DFT results

We ran PBEsol on tetragonal MnAu9Cu2 intermetallic in P4/mmm, No. 123 (under 5 GPa pressure) and found that its density of states within about 0.4 eV of the Fermi level is 0.369 states/eV per atom, its spin polarisation near the Fermi level is -28.22 % and its largest spin moment on one atom is 3.910 μB. When Mn2Co4AlSi in R-3m is calculated with HSE06, the magnetic moment is 1.6 μB/atom. We ran r2SCAN+rVV10 on trigonal MoSn2S2Se4 in P3m1, No. 156 (under 6 GPa pressure) and found that its volume is 21 Å³/atom. When Co3Au3Sn2 in Pm (+2% uniaxial strain along [010]) is calculated with PBEsol, the magnetic moment is 0.0 μB/atom. When tetragonal MgSc2Fe intermetallic in P4/mmm, No. 123 (ε_biax = +1% in the (001) plane) is calculated with AM05 (remark: doubtful), the mean Fermi velocity is 3.176 10⁵ m/s. We ran mBJ on tetragonal LiAgScAlS4 in I-4, No. 82 and found that its electron effective mass is 1.28 m_e. When Cu2InAlSe4 in Ama2 is calculated with PBEsol, the energy relative to the I-42m order is 30.36 meV/atom. When Cu2FeSnS4 in I-42m is calculated with PBEsol (remark: not the ground state), the density of states within about 0.2 eV of the Fermi level is 0.400 states/eV per atom, the spin polarisation near the Fermi level is -51.12 % and the largest spin moment on one atom is 2.969 μB. When Y2ZnSnO6 in C2/m (at 2.5 GPa) is calculated with r²SCAN, the longest distance from Y to its first shell of neighbours is 2.308 Å and the change in volume is -1.760 %. When ZrTaMo6 in Amm2 is calculated with HSE06, the formation energy is 0.0 eV/atom. We ran HSE06 on monoclinic ordered Cu2CdSn0.5Si0.5SSe3 in Cm, No. 8 and found that its volume is 23 Å³/atom. When monoclinic YCoNi3Sn6 intermetallic in Cm, No. 8 (ε_biax = -3% in the (001) plane) is calculated with r²SCAN, the longest distance from Y to its first shell of neighbours is 3.784 Å and the strain normal to the (001) plane is 4.942 %. We ran PBEsol on tetragonal MgZrBi intermetallic in P4/nmm, No. 129 (remark: without LO-TO splitting) and found that its highest zone-center phonon is 237 cm-1. We ran r²SCAN on trigonal TlPtPO6 in P312, No. 149 and found that its density is 8.806 g/cm³, its mean distance to the nearest neighbour is 1.812 Å, its lattice constant a is 4.952 Å, its lattice constant c is 4.674 Å and its mean distance from the P site to its 6 nearest neighbours is 1.719 Å. When hexagonal CrPtAl intermetallic in P6_3/mmc, No. 194 is calculated with r²SCAN (remark: not the ground state), the density of states within about 0.2 eV of the Fermi level is 0.589 states/eV per atom, the spin polarisation near the Fermi level is 30.71 %, the shear modulus (Hill average) is 60.94 GPa, the Young's modulus (Hill average) is 161.4 GPa, the elastic constant C11 is 297.0 GPa and the elastic constant C12 is 144.2 GPa. We ran r²SCAN on Mn2Co2Al7 in C2/m and found that its volume is 14 Å³/atom. We ran r2SCAN+D3(BJ) on Ga3AlSe2S2 in P3m1 (-1.2% uniaxial strain along [1-100]) and found that its hole mass (harmonic mean over directions) is 0.465 m_e, its energy relative to the unstrained cell is 1.130 meV/atom and its uniaxial stress, positive in tension is -1.229 GPa. We ran PBEsol on rhombohedral Mn2Fe3Pd3 intermetallic in R-3m, No. 166 (remark: not the ground state) and found that its density is 9.292 g/cm³, its mean distance to the nearest neighbour is 2.591 Å, its lattice constant a is 2.703 Å, its lattice constant c is 50.55 Å and its mean distance from the Pd site to its 12 nearest neighbours is 2.675 Å. When monoclinic ordered CuIn0.5Al0.5O2 in P2/m, No. 10 is calculated with GW (G0W0 from PBEsol), the theoretical band gap is 2.2 eV. We ran BEEF-vdW on CsRbH2Cl4 in I422 and found that its electron effective mass is 0.46 m_e. When orthorhombic SrGaBO4 in Pnma, No. 62 is calculated with PBEsol, the volume is 12 Å³/atom. In experiments on SrGaBO4 (Pccn), the volume is 14.18 Å³/atom (diffraction). When Sc3C2 in P-3m1 is calculated with r²SCAN, the elastic constant C33 is 91.85 GPa, the elastic constant C44 is 13.35 GPa and the Poisson's ratio (Hill average) is 0.281. We ran PET-OMat-S (machine-learned potential) on cubic MnIrCuZn intermetallic in F-43m, No. 216 (remark: not the ground state) and found that its formation energy is -0.1 eV/atom. We ran HSE06 on tetragonal BaRu2BiP (barium ruthenium bismuth phosphide) in I4mm, No. 107 and found that its theoretical band gap is 0.0 eV.